First-principles data

compound; symmetry; case; method; volume [Å³ per atom]; observed
HgZn3S2Se2; P3m1; -; GGA-PBE; 23.4; -
tetragonal ordered Hf₀.₂₅Ti₀.₇₅O₂; P4̄m2; -; GGA-PBEsol; 10.0; -
body-centered cubic niobium metal; -; -; GGA-PBE; 18.3; volume 17.98 Å³/atom (diffraction)
β-Sn; I41/amd; -; PET-OMAD-S (machine-learned potential); 26.8; volume 27.06 Å³/atom (298 K, diffraction)
orthorhombic ordered In₀.₇₅Al₀.₁₂₅Ga₀.₁₂₅Se; Amm2; -; GGA-PBE; 29.4; -
tetragonal Fe₃CoNi₂; P4/mmm; +2% biaxial strain in the (001) plane; GGA-PBE; 11.5; -
BaC2; C2/c; -; GGA-PBEsol; 22.7; -
tetragonal Ti₅Ni₁₅B; P4/mmm; -; GGA-PBE; 11.6; -
BaAu2; P6/mmm; -; GGA-PBEsol; 27.2; volume 27.44 Å³/atom (diffraction)
trigonal Li₅AgCl₆; P3̄m1; -3% uniaxial strain along [1-100]; PET-MAD-S 1.6 (machine-learned potential); 17.4; -
cubic antiperovskite lithium oxychloride; -; +2.25% biaxial strain in the (111) plane; GGA-PBE; 12.4; -
orthorhombic ordered Bi₂S₁.₅Te₁.₅; Immm; -; LDA; 27.4; -
orthorhombic PdNiSi₂; Pmn2₁; -; GGA-PBE; 13.7; -
rhombohedral PtAuIn₄; R3̄m; +2.25% biaxial strain in the (0001) plane; SevenNet-l3i5 (machine-learned potential); 24.1; -
orthorhombic ordered Cd₀.₈Hg₀.₂Se₀.₄Te₀.₆; Imm2; +0.5% biaxial strain in the (100) plane; PET-OMat-S+D3(BJ) (machine-learned potential); 32.5; -
hexagonal lanthanum(III) chloride; P6₃/m; at 8 GPa; GGA-PBEsol; 21.9; -
α-iron; -; +2% biaxial strain in the (001) plane; GGA-PBE; 11.6; unstrained Fe (Im-3m): volume 11.78 Å³/atom (298 K, diffraction)
tetragonal Ti₈N₅; P4̄m2; -; GGA-PBEsol; 11.3; -
orthorhombic Ti₃NbSi₈; C222; -; SevenNet-l3i5 (machine-learned potential); 14.3; -
trigonal ordered In₀.₅Al₀.₅Sb; P3m1; -; GGA-PBEsol; 31.8; -
fcc copper; -; -; GGA-PBE; 12.1; volume 11.79 Å³/atom (293 K, diffraction)
orthorhombic HfZr₂GeO₈; Amm2; at 1.5 GPa; PET-OMat-S+D3(BJ) (machine-learned potential); 11.0; -
PbAl2ZrO6; I-42m; -; LDA; 10.0; -
orthorhombic Sr₂FeAlO₅; Ima2; -; PBE+U; 13.5; -
antiperovskite Ca₃SnO; Pm3̄m; -1.5% biaxial strain in the (001) plane; MACE-MPA-0+D3(BJ) (machine-learned potential); 21.8; unstrained Ca3SnO (Pm-3m): volume 22.59 Å³/atom (diffraction)
Ag3CoO3; P42/mnm; -; PBE+U; 14.7; -
CsCl-type FeTi; -; -; GGA-PBE; 12.9; volume 13.18 Å³/atom (diffraction)
trigonal PbSi₂C₃; P3m1; -; GGA-PBE; 13.0; -
pyrite-type RuS2; Pa-3; -; LDA; 14.4; volume 14.72 Å³/atom (diffraction)
cubic K₃W₄O₁₂; Im3̄m; at 12 GPa; MACE-MPA-0 (machine-learned potential); 12.5; -
AlB3N2As2; Pmm2; -; LDA; 13.0; -
monoclinic PdCo₂NiO₄; P2/m; -0.75% biaxial strain in the (100) plane; GGA-PBE; 10.1; -